DFT results

With PET-MAD-S 1.6 (machine-learned potential), we obtain for AuLi5Cl6 (C2/m) a Hill-averaged shear modulus GH of 10.37 GPa, an E_VRH of 27.63 GPa, a Poisson's ratio νH in the Hill approximation of 0.332, a longitudinal acoustic velocity (polycrystalline average) of 3.537 km s⁻¹, a polycrystalline transverse sound velocity of 1.772 km s⁻¹ and a Debye temperature derived from elastic moduli of 223.3 K.

Experiment gives CdSe (P63mc) a shear modulus of 15.29 GPa (polycrystal, 295 K, from pulse-echo speeds of sound), a Young's modulus of 50 GPa, a C11 of 74 GPa (single crystal, 298 K), a C12 of 45.16 GPa (hexagonal, single crystal, 298 K) and a C13 of 39.3 GPa (single crystal, 298 K). Calculations on wurtzite cadmium(II) selenide (P63mc) with DFT (PBEsol) yield a Hill-averaged shear modulus GH of 15.16 GPa, an E_VRH of 41.50 GPa, a stiffness matrix element C11 of 74.16 GPa, a stiffness matrix element C12 of 45.25 GPa and a stiffness matrix element C13 of 38.23 GPa.

In the lab, unstrained SnTe (Fm-3m) shows a shear modulus of 19.7 GPa (ultrasonic pulse echo), a Young's modulus of 51.2 GPa (ultrasonic pulse echo), a C12 of 7.5 GPa (298 K), a C44 of 11.72 GPa (298 K) and a Poisson's ratio of 0.267 (isotropic average of measured elastic constants). In the lab, unstrained SnTe (cubic, Fm-3m) shows a C11 of 109.3 GPa (293 K). Calculations on SnTe (tin monotelluride) (Fm-3m) (using the GeTe cell parameters) with DFT-LDA yield a Hill-averaged shear modulus GH of 32.72 GPa, an E_VRH of 88.42 GPa, a stiffness matrix element C11 of 266.1 GPa, a stiffness matrix element C12 of 15.57 GPa, a stiffness matrix element C44 of 6.95 GPa and a Poisson's ratio νH in the Hill approximation of 0.351.

With r2SCAN+rVV10, we obtain for PbGeO3 (lead metagermanate) (Cmcm) a Hill-averaged shear modulus GH of 71.58 GPa, an E_VRH of 179.9 GPa and a Poisson's ratio νH in the Hill approximation of 0.256.

With PET-OMat-S (machine-learned potential), we obtain for MnHgSSe (R3m) a Hill-averaged shear modulus GH of 7.45 GPa, an E_VRH of 19.46 GPa, a stiffness matrix element C11 of 61.86 GPa, a stiffness matrix element C12 of 15.88 GPa, a stiffness matrix element C13 of 6.64 GPa and a stiffness matrix element C33 of 12.80 GPa.

With GFN1-xTB (tight binding), we obtain for ReNb3S8 (R3m) a Hill-averaged shear modulus GH of 28.48 GPa, an E_VRH of 75.02 GPa, a stiffness matrix element C11 of 132.6 GPa, a stiffness matrix element C12 of 39.63 GPa, a stiffness matrix element C13 of 27.15 GPa and a stiffness matrix element C33 of 163.7 GPa.

Calculations on NaLiBi2Hf4O12 (Pm) with MACE-MPA-0 (machine-learned potential) yield a Hill-averaged shear modulus GH of 76.20 GPa, an E_VRH of 193.0 GPa, a Poisson's ratio νH in the Hill approximation of 0.266, a longitudinal acoustic velocity (polycrystalline average) of 5.300 km s⁻¹, a polycrystalline transverse sound velocity of 2.991 km s⁻¹ and a Debye temperature derived from elastic moduli of 419.1 K.

Calculations on W2ZnCdO8 (P2) with PET-OMat-S (machine-learned potential) yield a Hill-averaged shear modulus GH of 41.43 GPa, an E_VRH of 111.7 GPa, a Poisson's ratio νH in the Hill approximation of 0.347, a longitudinal acoustic velocity (polycrystalline average) of 4.864 km s⁻¹, a polycrystalline transverse sound velocity of 2.351 km s⁻¹ and a Debye temperature derived from elastic moduli of 339.6 K.

Calculations on CrHfN2 (P3m1) with PET-OMat-S (machine-learned potential) yield a Hill-averaged shear modulus GH of 47.58 GPa, an E_VRH of 127.3 GPa, a stiffness matrix element C11 of 219.5 GPa, a stiffness matrix element C12 of 92.97 GPa, a stiffness matrix element C13 of 107.0 GPa and a stiffness matrix element C33 of 145.6 GPa.

With SevenNet-l3i5 (machine-learned potential), we obtain for Ir2PbSrO6 (Pmn21) a Hill-averaged shear modulus GH of 52.91 GPa, an E_VRH of 144.1 GPa, an ω_max(Γ) of the simulation cell of 582.5 cm-1, a Poisson's ratio νH in the Hill approximation of 0.362, a longitudinal acoustic velocity (polycrystalline average) of 4.933 km s⁻¹ and a polycrystalline transverse sound velocity of 2.296 km s⁻¹.

With DFT-LDA, we obtain for LuSiGeNbO8 (I-4m2) a Hill-averaged shear modulus GH of 96.43 GPa, an E_VRH of 253.0 GPa, a stiffness matrix element C11 of 406.1 GPa, a stiffness matrix element C12 of 81.80 GPa, a stiffness matrix element C13 of 149.4 GPa and a stiffness matrix element C33 of 463.3 GPa.

Calculations on LaTaO2S2 (R-3m) with SevenNet-l3i5 (machine-learned potential) yield a Hill-averaged shear modulus GH of 39.02 GPa, an E_VRH of 106.4 GPa, a stiffness matrix element C11 of 161.0 GPa, a stiffness matrix element C12 of 112.7 GPa, a stiffness matrix element C13 of 95.96 GPa and a stiffness matrix element C33 of 244.6 GPa.

With MACE-MPA-0 (machine-learned potential), we obtain for NbTaSrLi2O7 (P4/nmm) a Hill-averaged shear modulus GH of 70.30 GPa, an E_VRH of 176.4 GPa, an ω_max(Γ) of the simulation cell of 776.2 cm-1 and an energy relative to the P4/mmm ordering of 0.418 meV/atom.

With rigid-ion Morse (force field), we obtain for SnSiO4 (F-43m) a Hill-averaged shear modulus GH of 23.35 GPa, an E_VRH of 64.87 GPa, a stiffness matrix element C11 of 113.3 GPa, a stiffness matrix element C12 of 89.62 GPa and a stiffness matrix element C44 of 36.67 GPa.

With EAM (force field), we obtain for AgAu2Co (Pmm2) a Hill-averaged shear modulus GH of 37.43 GPa, an E_VRH of 104.2 GPa, a Poisson's ratio νH in the Hill approximation of 0.392, a longitudinal acoustic velocity (polycrystalline average) of 3.742 km s⁻¹, a polycrystalline transverse sound velocity of 1.580 km s⁻¹ and a Debye temperature derived from elastic moduli of 213.2 K.

With DFT (PBEsol), we obtain for Bi2Li5Na (P3m1) (using the NaLi5Sb2 cell parameters) a Hill-averaged shear modulus GH of 21.04 GPa, an E_VRH of 51.59 GPa, a stiffness matrix element C11 of 72.78 GPa, a stiffness matrix element C12 of 19.97 GPa and a stiffness matrix element C13 of 8.09 GPa.